1. half-Heusler ZrCoBi(110) slab, 10.9 Å thick layer: PBEsol surface energy 1.7 J/m^2
2. monoclinic GeSi<sub>2</sub>N<sub>4</sub>(010) slab (P2<sub>1</sub>/m), 4.4 Å thick layer: PET-OMAD-S (machine-learned potential) surface energy 2.7 J/m^2
3. rhombohedral TlGaSeTe (R3m), 2D form, 4-layer slab: PET-MAD-S 1.6+D3(BJ) (machine-learned potential) cleaving energy 0.3 J/m^2
4. NbIrSi (Pnma): r2SCAN E<sub>f</sub> -0.9 eV/atom
5. tetragonal TiMoC(100) slab (I-4m2), 4.2 Å thick layer: LDA density of states N(E) averaged over approximately E<sub>F</sub> ± 0.2 eV 0.719 states/eV per atom
6. alpha-sodium metaaluminate, neutral oxygen vacancy (V<sub>O</sub>), (0001) biaxial strain ε = +1.2% (indexed on the ordered crystal's axes), 28 atoms per cell, elemental reference states: LAK (remark: doubtful: it includes the strain energy of another functional's geometry) formation energy 7.3 eV
7. sphalerite (zinc sulphide), (110) face, 5.7 Å thick layer: HSE06 E<sub>vac</sub> − E<sub>CBM</sub> 3.3 eV; vs measured: electron affinity 3.8 eV ((110) face, photoemission ionisation energy minus band gap)
8. trigonal WMoSe<sub>2</sub>Te<sub>2</sub> (P3m1): HSE06 (remark: doubtful: the step to a band edge, which was taken from another method's bands, may not hold here) calculated largest eigenvalue gap in the neighborhood of the Fermi level 1.160 eV, calculated occupied-unoccupied gap 1.160 eV